rSCAN run on cubic PtAl3 (space group Pm-3m, no. 221) finished: density of states within about 0.2 eV of the Fermi level = 0.420 states/eV per atom, mean Fermi velocity = 6.868 10⁵ m/s
r2SCAN+rVV10 run on trigonal NbWSe3Te (space group P3m1, no. 156), +1% biaxial strain in the (0001) plane finished: density of states within about 0.2 eV of the Fermi level = 0.500 states/eV per atom
DFT-LDA run on AuCu3-type In3Sc, -2.4% uniaxial strain along [111] finished: density of states within about 0.2 eV of the Fermi level = 0.502 states/eV per atom
DFT (PBEsol) run on AlB2-type YB2 finished: density of states within about 0.2 eV of the Fermi level = 0.329 states/eV per atom, mean Fermi velocity = 6.031 10⁵ m/s
rev-vdW-DF2 run on ZrReS4 (space group P-6m2) finished: density of states within about 0.2 eV of the Fermi level = 0.565 states/eV per atom
DFT (PBE) run on tetragonal FeMnY2O6 (space group P4/mmm, no. 123), on the lattice of La2MnFeO6 finished: density of states within about 0.2 eV of the Fermi level = 0.325 states/eV per atom, spin polarisation near the Fermi level = -45.70 %, largest spin moment on one atom = 3.291 μB
DFT (PBEsol) run on hexagonal AlW (space group P-6m2, no. 187) finished: density of states within about 0.2 eV of the Fermi level = 0.619 states/eV per atom, mean Fermi velocity = 6.200 10⁵ m/s
DFT-LDA run on cubic FeSi (space group Fm-3m, no. 225) (remark: not the ground state) finished: density of states within about 0.2 eV of the Fermi level = 0.783 states/eV per atom, mean Fermi velocity = 2.085 10⁵ m/s, largest spin moment on one atom = 0.000 μB
DFT (PBEsol) run on Au finished: density of states within about 0.2 eV of the Fermi level = 0.284 states/eV per atom, mean Fermi velocity = 13.35 10⁵ m/s, shear modulus (Hill average) = 23.78 GPa, Young's modulus (Hill average) = 68.26 GPa, elastic constant C11 = 193.7 GPa, elastic constant C12 = 167.3 GPa [lab value: shear modulus 28 GPa (hard), Young's modulus 79 GPa (fcc, 293 K, annealed), C11 186 GPa (fcc), C12 162.98 GPa (single crystal, 296.5 K)]
DFT (PBEsol) run on W finished: density of states within about 0.2 eV of the Fermi level = 0.462 states/eV per atom, mean Fermi velocity = 8.222 10⁵ m/s, shear modulus (Hill average) = 157.7 GPa, Young's modulus (Hill average) = 407.4 GPa, elastic constant C11 = 548.6 GPa, elastic constant C12 = 213.8 GPa [lab value: shear modulus 152 GPa (bcc), Young's modulus 410 GPa (wire), C11 501 GPa (bcc, single crystal, 298 K), C12 198 GPa (bcc, single crystal, 298 K)]
DFT-LDA run on rhombohedral CoIr (space group R-3m, no. 166), +1.6% uniaxial strain along [11-20], other dimensions held (remark: not the ground state) finished: density of states within about 0.2 eV of the Fermi level = 1.512 states/eV per atom, mean Fermi velocity = 3.744 10⁵ m/s, spin polarisation near the Fermi level = -6.63 %, largest spin moment on one atom = 1.334 μB, energy relative to the unstrained cell = 5.822 meV/atom, uniaxial stress, positive in tension = 9.464 GPa
DFT (PBE) run on B20 NiSi, -1% biaxial strain in the (001) plane finished: density of states within about 0.2 eV of the Fermi level = 0.347 states/eV per atom, energy relative to the unstrained cell = 1.127 meV/atom, mean in-plane stress, positive in tension = -1.471 GPa
LDA (VWN) run on trigonal Ta2HfC3 (space group P-3m1, no. 164) finished: density of states within about 0.2 eV of the Fermi level = 0.284 states/eV per atom
DFT (PBE) run on tetragonal CuTa2 (space group P4/mmm, no. 123) finished: density of states within about 0.2 eV of the Fermi level = 0.628 states/eV per atom, mean Fermi velocity = 4.454 10⁵ m/s
DFT (PBEsol) run on awaruite (FeNi3), +0.8% biaxial strain in the (110) plane finished: density of states within about 0.2 eV of the Fermi level = 0.752 states/eV per atom, spin polarisation near the Fermi level = -59.99 %, largest spin moment on one atom = 2.844 μB, energy relative to the unstrained cell = 1.708 meV/atom, mean in-plane stress, positive in tension = 3.414 GPa [lab value: unstrained FeNi3 (Pm-3m): ordered moment 2.75 μB (for Fe, neutron diffraction)]
DFT (PBE) run on CaPd2As2 (space group I4/mmm) finished: density of states within about 0.2 eV of the Fermi level = 0.364 states/eV per atom